Simulation summary

With PBE, we obtain for cubic Au2 Gd1 Mg1 in #225 a net magnetization of 0.00 μB/atom.

With PBE, we obtain for monoclinic Li2 Mg1 O4 Si1 in #7 a cell volume per atom of 10.6 Å3/atom. As measured, Li2 Mg1 O4 Si1 (P21/c) has a volume of 10.51 Å³/atom (diffraction).

Calculations on NaAl3P2S2 in P-4m2 with r2SCAN yield a calculated smallest direct gap of 2.45 eV.

With r2SCAN, we obtain for ThIn in Pnma a cell volume per atom of 30.4 Å3/atom. In the lab, ThIn (Pbcm) shows a volume of 29.22 Å³/atom (diffraction).

Calculations on RbNiWCl6 in Pmma with r2SCAN+U+rVV10 yield a mass density of 3.60 g/cc and an energy relative to competing phases of 74 meV/atom.

With r2SCAN+rVV10, we obtain for tetragonal K2 Nb1 Po4 Tl1 in #121 an E_f of -0.55 eV atom⁻¹.

Calculations on orthorhombic Ba2 Sn1 Te3 in #44 with r2SCAN+rVV10 yield a cell volume per atom of 40.2 Å3/atom.

Calculations on orthorhombic Mg1 Mn4 Se5 in #63 with HSE06 yield a calculated smallest direct gap of 2.48 eV.

Calculations on cubic Ge1 Mn2 O4 in #227 with PBE yield a mass density of 5.14 g/cc and a cohesive energy (E_coh) of 4.89 eV atom⁻¹. In the lab, Ge1 Mn2 O4 (high-pressure form, orthorhombic, Pbam) shows a density of 5.69 g/cm³ (X-ray density, X-ray diffraction).

Calculations on trigonal Ga2 Ge2 La1 in #164 with r2SCAN yield a net magnetization of 0.00 μB/atom.

Calculations on gittinsite (CaZrSi2O7) with HSE06 yield a calculated electronic band gap of 6.62 eV.

With PBE, we obtain for cubic Mn2 Ta1 in #227 (non-spin-polarized) a shear modulus μ of 88 GPa and a Young's modulus E of 238 GPa.

With PBE, we obtain for hexagonal Li1 Na1 Te1 in #189 a net magnetization of 0.00 μB/atom.

With r2SCAN, we obtain for cubic Fe1 Li1 O2 in #227 a mass density of 4.35 g/cc and a cohesive energy (E_coh) of 4.85 eV atom⁻¹. When Fe1 Li1 O2 (cubic, Fm-3m) is measured, the density is 4.368 g/cm³ (single crystal).

With r2SCAN, we obtain for tetragonal K1 S2 Tl1 in #140 an ion-clamped dielectric constant (r²SCAN) of 5.42.

With r2SCAN, we obtain for orthorhombic Mn1 Re1 Zr1 in #74 a maximum local moment m_max of 2.83 μB, a net magnetization of 0.00 T, a magnitude of the spin polarisation of the Fermi-level density of states of 0.0 % and an energy change from FM to the most stable non-FM ordering of -26 meV per magnetic atom.

Calculations on hexagonal Gd2 I1 Re2 in #194 with r2SCAN+rVV10 yield an E_f of -0.51 eV atom⁻¹.

Calculations on Fe3Rh in Fm-3m with r2SCAN yield a mass density of 8.92 g/cc, an energy relative to competing phases of 23 meV/atom, a cohesive energy (E_coh) of 5.00 eV atom⁻¹ and a DOS at the Fermi level of 0.28 per eV per atom.

Calculations on AlCrCl6 in R3 (u: 5.2, double counting: following, kelvin: 600) with PBEsol+DMFT at 600 K with U = 5.2 eV and no U on the anions, paramagnetic yield a largest long-lived local moment along one axis in paramagnetic DMFT of 3.0 μB and a largest unscreened (instantaneous) local moment along one axis within DMFT of 3.21 μB.

Calculations on monoclinic As1 Gd2 Li1 O6 in #14 with PBE yield an E_f of -2.56 eV atom⁻¹.

Calculations on RhTeI in R3m with r2SCAN+rVV10 yield an E_f of -0.40 eV atom⁻¹.

Calculations on orthorhombic B1 Mo1 Ti1 in #63 with r2SCAN yield a mass density of 7.04 g/cc, an energy relative to competing phases of 3 meV/atom, a cohesive energy (E_coh) of 6.13 eV atom⁻¹ and a DOS at the Fermi level of 0.47 per eV per atom.

Calculations on tetragonal Ba2MnO4F2·H2O in #113 with r2SCAN+U yield a mass density of 4.23 g/cc and an energy relative to competing phases of 66 meV/atom.

Calculations on Ag2InAlTe4 in I-4 with r2SCAN+rVV10 yield a cell volume per atom of 31.8 Å3/atom.

Calculations on tetragonal Al1 B1 Li2 S4 in #82 with r2SCAN yield a net magnetization of 0.00 μB/atom.

Calculations on MnPdBe2 in Fm-3m with r2SCAN yield a maximum local moment m_max of 3.49 μB, a net magnetization of 0.92 T, a magnitude of the spin polarisation of the Fermi-level density of states of 33 % and an energy change from FM to the most stable non-FM ordering of 188 meV per magnetic atom.

With r2SCAN+rVV10, we obtain for trigonal S4 Sn1 Te1 in #164 a mass density of 4.35 g/cc, an energy relative to competing phases of 51 meV/atom and a cohesive energy (E_coh) of 3.26 eV atom⁻¹.

Calculations on trigonal C1 Hf1 N3 Nb2 Sc1 in #156 with r2SCAN yield a net magnetization of 0.00 μB/atom.

Calculations on LiNi2O4 in Fd-3m with r2SCANh yield a mass density of 4.92 g/cc.

Calculations on MnO2 in I41/amd with r2SCAN+U yield an E_f of -1.74 eV atom⁻¹. When MnO2 (pyrolusite, P42/mnm) is measured, the formation enthalpy is -520.03 kJ/mol (298 K).

Calculations on hexagonal Cs3 F5 Mn1 in #193 with r2SCAN+U yield a net magnetization of 0.00 μB/atom.

With PBEsol, we obtain for hexagonal Ag1 P1 Sr1 in #194 an E_f of -0.80 eV atom⁻¹.